Calculated properties

face-centered cubic Ir by LDA => elastic constant C$_{44}$ 289.7 GPa; vs experiment: C44 256 GPa (single crystal, 300 K)
monoclinic Hf$_{2}$Ta$_{3}$WC$_{6}$ (C2), -2% strain applied along the [100] axis by PBE => cell volume per atom 11 Å^3/atom
trigonal CCr$_{2}$ (P$\bar{3}$m1) by MACE-MPA-0 (machine-learned potential) (remark: without LO-TO splitting) => highest-frequency Γ mode without LO–TO splitting 645 cm^-1
tetragonal BAlN$_{2}$ (P$\bar{4}$m2), biaxially strained by -1.5% in the (001) plane, cell otherwise fixed by LDA => theoretical VBM–CBM gap 3.1 eV
Ga6AlInP8 (Pm), +0.8% uniaxial strain along [010] by CHGNet 0.3.0+D3(BJ) (machine-learned potential) => E$_{strain}$ 0.175 meV/atom, stress along the uniaxial loading direction (positive for tension) 0.346 GPa
orthorhombic K$_{2}$ZnO$_{2}$ (Immm) by SCAN => theoretical minimum vertical band gap 0.777 eV
rhombohedral NiClI (R3m) by PET-OMat-S+D3(BJ) (machine-learned potential) => wavenumber of the lowest-lying optical phonon at the Brillouin zone centre (negative if imaginary) 111.1 cm^-1
trigonal ordered In$_{0.5}$Ga$_{0.5}$P (P3m1), biaxially strained by +1.6% in the (0001) plane, cell otherwise fixed by PBE+D3 => E$_{strain}$ 5.940 meV/atom, average in-plane stress (tensile positive) 2.460 GPa
WMo3O12 (Pm) by PBEsol => orientationally averaged effective hole mass (harmonic average) 1.719 m_e
trigonal ordered In$_{0.5}$Ga$_{0.5}$Sb (P3m1), ε$_{biax}$ = -3% in the (10$\bar{1}$0) plane by PBEsol => cell parameter along the c axis 7.131 Å, mass per unit volume 5.839 g/cc, mean NN distance 2.660 Å, shortest Ga–neighbor distance in the first coordination shell 2.615 Å, longest center-to-vertex distance in the Ga coordination polyhedron 2.700 Å, ε$_{⊥}$ (normal to the (10$\bar{1}$0) plane) 2.434 %
trigonal ordered Si$_{0.5}$Ge$_{0.5}$ (P$\bar{3}$m1), ε$_{biax}$ = +1.5% in the (0001) plane by PET-OMAD-S (machine-learned potential) => E$_{strain}$ 5.073 meV/atom, average in-plane stress (tensile positive) 2.488 GPa
tetragonal HfZrGeSiO$_{8}$ (I$\bar{4}$) by LDA (remark: doubtful) => orientationally averaged effective hole mass (harmonic average) 1.514 m_e
Nb2Mo2Se5Te3 (Pm), -1.6% uniaxial strain along [001] by PBE+D3(BJ) => lattice parameter along the a axis 5.954 Å, b lattice parameter 3.433 Å, cell parameter along the c axis 12.82 Å, mass per unit volume 7.321 g/cc, mean NN distance 2.605 Å, shortest Mo–neighbor distance in the first coordination shell 2.541 Å
monoclinic PbHg$_{5}$S$_{3}$Se$_{3}$ (Cm) by PBEsol => cell volume per atom 28 Å^3/atom
Mn5NiSb5As4 (P4/n) by PBE => lattice parameter along the a axis 8.398 Å, cell parameter along the c axis 7.677 Å
orthorhombic BaCuF$_{4}$ (Cmc2$_{1}$), -2% strain applied along the [100] axis by PBEsol => lattice parameter along the a axis 4.260 Å, b lattice parameter 14.05 Å, cell parameter along the c axis 5.637 Å, mass per unit volume 5.450 g/cc, mean NN distance 2.084 Å, shortest Cu–neighbor distance in the first coordination shell 1.932 Å; vs experiment: BaCuF4 (Cmc21): a = 4.476, b = 13.972, c = 5.551 Å (diffraction, on the paper's own axes)
InGaAl2As2Sb2 (C2) by PBE => cell volume per atom 28 Å^3/atom
hexagonal CoPd$_{3}$ (P6$_{3}$/mmc), at a pressure of 4 GPa by PBEsol => average DOS within approximately ±0.2 eV of the Fermi level 1.366 states/eV per atom, electron spin polarization in an energy window around E$_{F}$ -72.84 %, highest spin moment of any atom 2.055 μB, H − H(P4/mmm) -68.50 meV/atom; vs experiment: CoPd3 (phase not stated) at ambient pressure: ordered moment 2 μB (for Co, neutron diffraction)
cubic K2SnBr6 (Fm-3m), at 2 GPa by PBE => average electron effective mass 0.24 m_e
orthorhombic ordered Mg$_{0.25}$Zn$_{0.75}$O (Pmm2) by PBEsol (remark: without LO-TO splitting) => highest-frequency Γ mode without LO–TO splitting 551 cm^-1
monoclinic Au$_{9}$InSn$_{2}$ (P2), ε$_{biax}$ = +1.2% in the (001) plane by r2SCAN => average DOS within approximately ±0.4 eV of the Fermi level 0.297 states/eV per atom, average in-plane stress (tensile positive) 0.951 GPa
monoclinic ordered MoSe$_{0.25}$Te$_{1.75}$ (Pm), ε$_{biax}$ = -1.6% in the (001) plane by rev-vdW-DF2 (remark: doubtful) => orientationally averaged effective hole mass (harmonic average) 0.811 m_e
rhombohedral LiOsO$_{3}$ (R$\bar{3}$c), ε$_{biax}$ = +0.75% in the (0001) plane by PBE => average DOS within approximately ±0.2 eV of the Fermi level 0.541 states/eV per atom, E$_{strain}$ 0.830 meV/atom, average in-plane stress (tensile positive) 2.078 GPa
Sb$_{2}$SeTe$_{2}$, nanosheet by r2SCAN (remark: without LO-TO splitting) => highest-frequency Γ mode without LO–TO splitting 185 cm^-1